Calculated properties

1. Cs2SrH4 (I4/mmm): r2SCAN+rVV10 mean atomic volume 25.5 Å³ per atom
2. NiSi5P4 (I-4): r2SCAN+rVV10 mean atomic volume 17.8 Å³ per atom
3. Na2B2Se7 (C2/c): r2SCAN+rVV10 mean atomic volume 23.2 Å³ per atom [measured: volume 23.54 Å³/atom (diffraction)]
4. gallium(II) selenide (GaSe) (C2/m): r2SCAN+rVV10 mean atomic volume 26.1 Å³ per atom [measured: GaSe (P63/mmc): volume 24.24 Å³/atom (diffraction)]
5. cadmium metagermanate ilmenite: HSE06 mean atomic volume 11.3 Å³ per atom [measured: CdGeO3 (C2/c): volume 12.98 Å³/atom (diffraction)]
6. Sr2C2I (C2/m): r2SCAN mean atomic volume 25.6 Å³ per atom
7. alpha-calcium pentafluoroaluminate (C2/c): r2SCAN+rVV10 mean atomic volume 12.9 Å³ per atom [measured: volume 13.09 Å³/atom (diffraction)]
8. Li4SrN2 (I41/amd): r2SCAN+rVV10 mean atomic volume 13.7 Å³ per atom
9. SrSiF6 (R-3): r2SCAN mean atomic volume 13.7 Å³ per atom
10. Zn4Al4Mo3O16 (P63mc): r2SCAN mean atomic volume 10.3 Å³ per atom
11. AcRu2In2B (Cmcm): r2SCAN mean atomic volume 19.5 Å³ per atom
12. AlPBr5Cl3 (R3): r2SCAN+D4 mean atomic volume 34.2 Å³ per atom
13. SbAsO3 (R3m): HSE06 mean atomic volume 20.1 Å³ per atom [measured: SbAsO3 (P21/c): volume 16.22 Å³/atom (diffraction)]
14. Cs6Tl4Ca5Cl20 (Imm2): r2SCAN+rVV10 mean atomic volume 32.3 Å³ per atom
15. rhodium dihydride (RhH2) (R-3m): r2SCAN mean atomic volume 6.9 Å³ per atom
16. CsNbB2O6 (Pmn21): r2SCAN mean atomic volume 14.8 Å³ per atom [measured: volume 14.58 Å³/atom (diffraction)]
17. Cs3TlF6 (P21/c): r2SCAN mean atomic volume 23.6 Å³ per atom [measured: Cs3TlF6 (I4/mmm): volume 22.22 Å³/atom (diffraction)]
18. KNaPb2O3 (P2221): r2SCAN mean atomic volume 19.3 Å³ per atom
19. Tl2Pd5Se4S2 (C2/m): r2SCAN mean atomic volume 20.9 Å³ per atom
20. TiCrC2 (P63/mmc): r2SCAN mean atomic volume 9.1 Å³ per atom
21. MnBr3 (P31): r2SCAN+rVV10 mean atomic volume 26.6 Å³ per atom
22. Ag4CoScO4 (P2/m): r2SCAN mean atomic volume 12.5 Å³ per atom
23. tin monotelluride (SnTe) (P63/mmc): r2SCAN+rVV10 mean atomic volume 32.2 Å³ per atom [measured: SnTe (Fm-3m): volume 31.45 Å³/atom (diffraction)]
24. Na2CaZrO4 (P1): r2SCAN mean atomic volume 12.8 Å³ per atom
25. InPb (I41/amd): r2SCAN mean atomic volume 29.0 Å³ per atom
26. Mg2AuAl3 (P63/mmc): r2SCAN mean atomic volume 17.7 Å³ per atom
27. Al2Br3Cl3 (P31m): r2SCAN+rVV10 mean atomic volume 24.8 Å³ per atom
28. xenon dichloride (XeCl2) (P2/c): r2SCAN+D3 mean atomic volume 39.0 Å³ per atom
29. Mg4HgIn (P4/mmm): r2SCAN mean atomic volume 22.1 Å³ per atom
30. Rb2Po2O5 (Imm2): r2SCAN mean atomic volume 19.4 Å³ per atom
31. (H3O)LiSeO4 (Cc): r2SCAN mean atomic volume 11.6 Å³ per atom
32. Ti4O5 (I4/m): r2SCAN mean atomic volume 10.0 Å³ per atom